First-principles data

tetragonal magnesium zinc tin oxide (MgZnSnO4) (space group P4122) by DFT (r2SCAN) -> V/N 11.4 A^3/atom
Nb2O4F (space group P21/c) by r2SCANh -> V/N 14.3 A^3/atom
rhombohedral cesium platinum sulfide (CsPt2S3) (space group R-3m) by DFT (r2SCAN) -> V/N 26.0 A^3/atom
triclinic zirconium vanadium oxide (Zr11VO24) (space group P1) by DFT (r2SCAN) -> V/N 11.7 A^3/atom
orthorhombic strontium praseodymium indium telluride (Sr2PrInTe5) (space group Cmc21) by r2SCAN+rVV10 -> V/N 34.8 A^3/atom
monoclinic copper zinc gallium telluride (CuZnGaTe3) (space group Cm) by DFT (r2SCAN) -> V/N 27.8 A^3/atom
tetragonal PdInSn2 intermetallic (space group P4/mmm) by r2SCAN+rVV10 -> V/N 22.0 A^3/atom
hexagonal magnesium manganese oxide (Mg2Mn3O8) (space group P63mc) by r2SCAN+U -> V/N 10.2 A^3/atom
Ba3BiN (space group P63/mmc) by rev-vdW-DF2 -> V/N 33.4 A^3/atom
monoclinic strontium copper oxide (Sr4Cu2O7) (space group P21/c) by r2SCAN+U -> V/N 13.9 A^3/atom
rhombohedral MgSO3 (space group R-3) by DFT (r2SCAN) -> V/N 11.8 A^3/atom
triclinic Al2Ge4O11 (space group P-1) by r2SCAN+rVV10 -> V/N 13.4 A^3/atom
monoclinic potassium niobium oxide (KNb3O8) (space group P21/m) by hybrid DFT (HSE06) -> V/N 15.5 A^3/atom [lab value: KNb3O8 (Cmcm): volume = 14.91 Å³/atom (diffraction)]
orthorhombic Zr3SiN (space group Cmcm) by DFT (r2SCAN) -> V/N 16.6 A^3/atom
orthorhombic BeGeN2 (space group Pna21) by hybrid DFT (HSE06) -> V/N 9.1 A^3/atom
rhombohedral strontium telluride (Sr4Te3) (space group R-3m) by DFT (r2SCAN) -> V/N 41.5 A^3/atom